{"formula": "PbSrZr2O6", "sg": "No. 160", "xc": "SevenNet-0 (machine-learned potential)", "mean atomic volume [A^3/atom]": 15.1}
{"formula": "rocksalt rubidium chloride", "xc": "MS2", "remark": "without LO-TO splitting", "highest phonon wavenumber at q = 0 (without LO–TO splitting) [cm-1]": 117, "expt.": "RbCl (Fm-3m): highest zone-centre phonon 118 cm⁻¹ (film, far-infrared transmission)"}
{"formula": "In5GaP5Sb", "sg": "No. 156", "xc": "PET-MAD-S 1.6 (machine-learned potential)", "bulk modulus B0 [GPa]": 62}
{"formula": "In3GaN4", "sg": "No. 215", "case": "(001)-plane biaxial strain: -0.75%", "xc": "PBEsol", "mean atomic volume [A^3/atom]": 14.3}
{"formula": "CdCrSe2", "sg": "No. 160", "case": "uniaxial [11-20] strain of -2%", "xc": "SevenNet-0 (machine-learned potential)", "energy relative to the unstrained structure [meV per atom]": 0.789, "uniaxial stress (+ tensile, − compressive) [GPa]": -0.491}
{"formula": "InGa3As4", "sg": "No. 9", "xc": "r²SCAN+rVV10", "remark": "doubtful: it includes the strain energy of another functional's geometry", "total energy with respect to the Cm configuration with 42% unlike-atom pairs [meV per atom]": -3.164}
{"formula": "2H-aluminum nitride", "case": "(10-10)-plane biaxial strain: -0.8%", "xc": "PBE+D3(BJ)", "calculated lowest direct bandgap [eV]": 4.297, "expt.": "unstrained AlN (2H, P63mc): band gap 6.2 eV (300 K)"}
{"formula": "GaAl2PAs2", "sg": "No. 156", "case": "(0001)-plane biaxial strain: +2.25%", "xc": "revPBE+D3(BJ)", "calculated VBM–CBM gap [eV]": 0.81}
{"formula": "Mg2AsI", "sg": "No. 156", "case": "(10-10)-plane biaxial strain: -0.75%", "xc": "r²SCAN0", "calculated VBM–CBM gap [eV]": 3.41}
{"formula": "BaSr2Hf3O9", "sg": "No. 65", "case": "with the lattice vectors of BaSr2Ti3O9", "xc": "PBE", "hole effective mass mh* harmonically averaged over directions [m_e]": 1.137}
{"formula": "BiRu2AsO6", "sg": "No. 146", "xc": "PBEsol", "remark": "without LO-TO splitting", "highest phonon wavenumber at q = 0 (without LO–TO splitting) [cm-1]": 599}
{"formula": "FeNbSe4", "sg": "No. 187", "case": "uniaxial [11-20] strain of -0.75%", "xc": "LDA", "calculated VBM–CBM gap [eV]": 0.00}
{"formula": "CsNaPb2Br6", "sg": "P4/mmm", "xc": "PBEsol", "min. optical phonon freq. at Γ (imag. as negative) [cm-1]": -77.02}
{"formula": "CuAu-ordered InGaSb2", "sg": "No. 115", "case": "under +5.4% shear between [100] and [001]", "xc": "r2SCAN", "remark": "without LO-TO splitting", "highest phonon wavenumber at q = 0 (without LO–TO splitting) [cm-1]": 209}
{"formula": "Li2N2S3O3", "sg": "No. 5", "case": "uniaxial [100] strain of +2%", "xc": "r²SCAN0+D4", "calculated lowest direct bandgap [eV]": 2.777}
{"formula": "Sm2TiAlO6", "sg": "No. 123", "case": "under 1.5 GPa pressure", "xc": "MACE-MPA-0 (machine-learned potential)", "mean atomic volume [A^3/atom]": 11.2}
{"formula": "Cd2SSe", "sg": "No. 166", "xc": "RPBE", "calculated VBM–CBM gap [eV]": 0.00}
{"formula": "Al4P2AsSb", "sg": "Pmm2", "case": "at 4 GPa", "xc": "revTPSS", "mean atomic volume [A^3/atom]": 22.0}
{"formula": "TiC3O8", "sg": "No. 5", "xc": "HSE06", "calculated lowest direct bandgap [eV]": 4.319}
{"formula": "ZrGeSi2O8", "sg": "No. 10", "xc": "MACE-MPA-0+D3(BJ) (machine-learned potential)", "G_Hill [GPa]": 144.8, "aggregate Young's modulus Y (VRH) [GPa]": 363.8}
{"formula": "Nb2CO2", "case": "nanosheet, ε_biax = +1% in plane", "xc": "r2SCAN", "electron work function [eV]": 5.66}
{"formula": "VNbSe4", "sg": "No. 65", "case": "(001)-plane biaxial strain: +2%", "xc": "LDA", "magnetic moment per atom [μB per atom]": 0.00}
{"formula": "NbNiSi", "sg": "No. 216", "case": "(111)-plane biaxial strain: -0.75%", "xc": "LDA", "calculated VBM–CBM gap [eV]": 0.00}
{"formula": "Sc3InYN5", "sg": "No. 160", "xc": "revTPSS", "electron band mass [m_e]": 0.34}
{"formula": "AlGaO3", "sg": "No. 8", "xc": "PBE+D3(BJ)", "mean atomic volume [A^3/atom]": 10.2}
{"formula": "LiAuO", "sg": "No. 15", "case": "under 2.5 GPa pressure", "xc": "r2SCAN", "calculated lowest direct bandgap [eV]": 0.956}
{"formula": "HgCd5Te6", "sg": "No. 8", "xc": "LDA", "hole effective mass mh* harmonically averaged over directions [m_e]": 0.091}
{"formula": "cesium lead trichloride", "sg": "No. 221", "case": "with the lattice vectors of CsPbBr3", "xc": "PBE", "remark": "without LO-TO splitting", "highest phonon wavenumber at q = 0 (without LO–TO splitting) [cm-1]": 71}
{"formula": "Cd2Sn2S3Se", "sg": "No. 6", "xc": "MACE-MPA-0 (machine-learned potential)", "E_f [eV/atom]": -0.45}
{"formula": "Ba3WSe6", "sg": "No. 225", "xc": "PBE", "mean atomic volume [A^3/atom]": 33.4}
{"formula": "Si6GeSn5", "sg": "No. 156", "xc": "PET-OMat-S+D3(BJ) (machine-learned potential)", "single-crystal elastic constant C44 [GPa]": 28.07, "VRH Poisson's ratio": 0.208, "theoretical Vickers hardness (Hv, empirical model) [GPa]": 5.188, "polycrystalline longitudinal elastic wave velocity vl [km/s]": 4.601, "polycrystalline transverse sound velocity [km/s]": 2.793, "elastic Debye temperature θD [K]": 309.2}
{"formula": "Ge5SnN8", "sg": "Pm", "case": "+1% biaxial strain in the (100) plane, other dimensions held", "xc": "PBEsol", "calculated lowest direct bandgap [eV]": 1.109}